Simulation summary

AgHg$_{2}$InSe$_{4}$ (space group I-42m) by PET-OMAD-S (machine-learned potential) → elastic constant C$_{44}$ 21.42 GPa, Hill-averaged Poisson ratio 0.371, longitudinal wave speed c$_{L}$ in a polycrystal 3.188 km s⁻¹, aggregate shear-wave velocity V$_{S}$ 1.445 km s⁻¹, Θ$_{D}$ (elastic) 159.7 K
GeSn (space group Pmma), 2 GPa by GFN1-xTB (tight binding) → volume per atom 27.5 Å3/atom
N$_{2}$VZn (space group R-3m), at the lattice parameters of MgVN$_{2}$ by PBEsol → electronic density of states near the Fermi level (within about 0.2 eV) 0.626 states/eV per atom, average electron speed at the Fermi level 2.761 10⁵ m/s, direction-averaged Drude plasma frequency 4.170 eV, free-carrier plasma energy in the ab plane 4.984 eV, ω$_{p}$ ∥ c 1.579 eV, product of resistivity and electron mean free path, averaged over directions 9.069 10⁻¹⁶ Ω m²
MoN2 (space group P-6m2), at 10 GPa by r2SCAN → computed E$_{g}$^dir 1.395 eV
BaFO$_{2}$Sc (space group P4/mmm) by PET-MAD-S 1.6 (machine-learned potential) → volume per atom 14.4 Å3/atom
Au$_{2}$Hg$_{2}$MgY (space group P-3m1) by PBEsol (remark: without LO-TO splitting) → top zone-centre optical mode 237 cm^-1
antiperovskite Sr3SnO (space group Pm-3m) by HSE06 → computed bandgap energy 0.22 eV
Pt2Mo-type Ni$_{2}$V, +2% uniaxial deformation along [001] by vdW-DF3-opt2 → electronic density of states near the Fermi level (within about 0.2 eV) 0.866 states/eV per atom, average electron speed at the Fermi level 3.416 10⁵ m/s, strain energy 3.385 meV per atom, σ (uniaxial, tension positive) 5.004 GPa
Be$_{2}$Hg$_{4}$Se$_{5}$Te (space group Cm), -4.5% biaxial strain parallel to (001) by r2SCAN → strain energy 35.41 meV per atom, average in-plane normal stress (+ tensile, − compressive) -4.995 GPa
CN$_{5}$Ta$_{6}$ (space group P-6m2) by SOGGA → volume per atom 10.7 Å3/atom
Cu$_{3}$S$_{2}$Te$_{2}$V (space group Cmm2) by PET-OMAD-S (machine-learned potential) → E$_{form}$ -0.41 eV per atom
Sc2SbTe (space group R3m) by PBEsol (remark: without LO-TO splitting) → top zone-centre optical mode 230 cm^-1
AgCuMgSe$_{4}$Si (space group I-4) by PBEsol → E$_{form}$ -0.50 eV per atom
BaWAs3 (space group C2/m), at 3 GPa by r2SCAN (remark: doubtful: two programs disagree under PBEsol) → longest center-to-vertex distance in the As coordination polyhedron 2.549 Å
HfV3 (space group Fm-3m) by PBEsol+DMFT → largest persistent d-electron local moment in the paramagnet 0.764 μ_B, max. instantaneous d moment 2.071 μ_B, quasi-particle mass in units of the bare band mass 1.543
Ge$_{2}$MgSc (space group P4/mmm) by LDA → electronic density of states near the Fermi level (within about 0.2 eV) 0.464 states/eV per atom
LiSbTe$_{2}$ (space group P4mm) by PET-OMat-S+D3(BJ) (machine-learned potential) → min. optical phonon freq. at Γ (imag. as negative) 30.05 cm^-1
O$_{8}$PbSiSn$_{2}$ (space group C2/m) by PET-OMAD-S (machine-learned potential) → volume per atom 11.4 Å3/atom
N$_{2}$Nb$_{2}$TiV (space group Imm2), at the lattice parameters of TiVMo$_{2}$N$_{2}$ by HSE06 → computed bandgap energy 0.00 eV
O$_{8}$SiSn$_{6}$ (space group F-43m), 7.5 GPa by r2SCAN → min. optical phonon freq. at Γ (imag. as negative) -90.89 cm^-1
BiO$_{4}$Rb$_{2}$Sb (space group C2), -3% uniaxial deformation along [100] by RS-DDH+SOC → computed E$_{g}$^dir 3.854 eV
AuRh (space group I4$_{1}$/amd) by r2SCAN (remark: without LO-TO splitting) → top zone-centre optical mode 189 cm^-1
N$_{3}$TaW$_{2}$ (space group R32) by HSE06 (remark: doubtful: it includes the strain energy of another functional's geometry) → E$_{form}$ -0.47 eV per atom
LaZn2 (space group P6/mmm) by HISS → volume per atom 23.4 Å3/atom; vs measured: LaZn2 (Imma): volume = 23.00 Å³/atom (diffraction)
LaNaTe$_{2}$ (space group R3m) by MS2 (remark: doubtful: it includes the strain energy of another functional's geometry) → E$_{form}$ -1.42 eV per atom
Fe3NiCo2 (space group Cmmm) by HSE06 (remark: doubtful: the cell isn't fully relaxed) → min. optical phonon freq. at Γ (imag. as negative) 119.5 cm^-1
CdF$_{6}$Th (space group Fm-3m) by PBEsol → electron band mass 0.76 m_0
Mo$_{2}$Nb$_{5}$V (space group C2), uniaxial strain ∥ [100]: -4.5%, transverse dimensions constant by r2SCAN → average nearest-neighbor distance 2.646 Å, shortest center-to-vertex distance in the Mo coordination polyhedron 2.641 Å, longest center-to-vertex distance in the Mo coordination polyhedron 3.275 Å
PdAl4Si (space group I41/amd) by BLYP → electronic density of states near the Fermi level (within about 0.4 eV) 0.284 states/eV per atom
In$_{2}$K (space group Imma) by SOGGA → electronic density of states near the Fermi level (within about 0.2 eV) 0.596 states/eV per atom
Hf3S3Se2Te (space group R3) by optB88-vdW → E$_{form}$ -1.56 eV per atom
AsCsK$_{2}$ (space group Fm-3m) by PBEsol → min. optical phonon freq. at Γ (imag. as negative) 52.76 cm^-1